Compound, Space group, Theory, Result, lab value
B2BeGeN4, I-42m, r2SCAN, calculated least direct gap 4.14 eV, -
Br3F13Sr2, P-1, PBE0, calculated least direct gap 6.17 eV; calculated band gap with spin-orbit coupling 6.13 eV; density 2.99 g/cm³; energy above competing phases 21 meV/atom, -
Ge7Se, P2/m, HSE06, calculated least direct gap 0.41 eV; density 4.98 g/cm³; energy above competing phases 20 meV/atom, -
LiNb13O33, C2/m, r2SCAN, calculated least direct gap 2.67 eV, -
Ag2CdS4Si, I-42m, HSE06, calculated least direct gap 2.25 eV, "Ag2CdS4Si (Pmn21): band gap = 2.56 eV (powder, diffuse reflectance)"
K2NaO4P, Pnma, HSE06, calculated least direct gap 6.09 eV, -
Be5GeAs2Se4, P-4m2, r²SCAN+rVV10, calculated least direct gap 2.01 eV, -
AlLiN8Si3W2, Pm, HSE06, calculated least direct gap 2.29 eV; calculated band gap with spin-orbit coupling 2.20 eV, -
Ge3LaS3Sb3Se9, R3c, HSE06, calculated least direct gap 1.90 eV, -
MoO3-II, P21/m, HSE06, calculated least direct gap 4.23 eV, "MoO3 (orthorhombic alpha-MoO3, Pnma): smallest direct gap = 3.2 eV (nanostructure, diffuse reflectance spectroscopy)"
AgIn4Li3S4Se4, R3m, HSE06, calculated least direct gap 0.49 eV, -
chalcopyrite BeCN2, -, HSE06, calculated least direct gap 5.18 eV; density 3.38 g/cm³, -
KNaNi2O4, P1, r²SCAN+U, calculated least direct gap 1.44 eV, -
AlAuLi2Sb2, Pna2_1, HSE06, calculated least direct gap 0.74 eV; density 6.31 g/cm³, -
O3TaZn, P-1, HSE06, calculated least direct gap 2.95 eV, -
CoKNa2O8V2, P-3, HSE06, calculated least direct gap 4.03 eV, -
As2CaIn4Sb2Sr, P2_1/m, HSE06+D3, calculated least direct gap 0.47 eV; energy above competing phases 18 meV/atom, -
KNaO6Sb2, R-3, HSE06, calculated least direct gap 4.80 eV, -
F6In2Th, P-62m, HSE06, calculated least direct gap 3.00 eV, -
PtSe6Zr2, P-31m, HSE06, calculated least direct gap 1.43 eV, -
ferric titanate (Fe2TiO5), C2/c, HSE06, calculated least direct gap 3.45 eV; density 4.79 g/cm³; energy above competing phases 34 meV/atom, "density = 4.81 g/cm³ (monoclinic, V3O5 type, single crystal, directly measured density, not X-ray); Fe2TiO5 (alloy, Cmcm): smallest direct gap = 2.16 eV (diffuse reflectance)"
AgAl3Sb2Te2, Pmc2_1, HSE06, calculated least direct gap 1.68 eV, -
Pb3HfO8, C2/m, HSE06, calculated least direct gap 1.71 eV; density 9.51 g/cm³; energy above competing phases 31 meV/atom, -
O13Sc6Ti2, Cm, r2SCAN, calculated least direct gap 3.83 eV, -